Computed values

Q: What does r2SCAN+rVV10 give for RbTl2CuO2 in Pnnm?
A: The volume is 23.2 Å³ per atom.

Q: What does DFT (r2SCAN) give for a random mixed crystal of Cu₂Cd₀.₇₅Mg₀.₂₅SiSe₄ in Pmn2₁?
A: The volume is 22.3 Å³ per atom.

Task: estimate the DFT (r2SCAN) result for a random mixed crystal of CoₓZn₁₋ₓPt (x = 0.25) in P4/mmm.
Answer: volume 14.0 Å³ per atom

Task: estimate the DFT (r2SCAN) result for antiferroelectric PbZrO₃.
Answer: volume 14.4 Å³ per atom
Experimentally, it has a volume of 14.25 Å³/atom (300 K, diffraction).

Task: estimate the DFT (r2SCAN) result for a random mixed crystal of CuₓAg₁₋ₓGaS₂ (x = 0.625) in I4̄2d.
Answer: volume 19.6 Å³ per atom

Task: estimate the r2SCAN+U result for a random alloy of CaCo0.75Mg0.25Si2O6 in C2/c.
Answer: volume 11.1 Å³ per atom

Task: estimate the DFT (r2SCAN) result for tetragonal tantalum nitride Ta₄N₅ in I4/m.
Answer: volume 11.2 Å³ per atom

Q: What does r2SCAN+rVV10 give for chalcopyrite CdSnAs₂ in I4̄2d?
A: The volume is 28.0 Å³ per atom.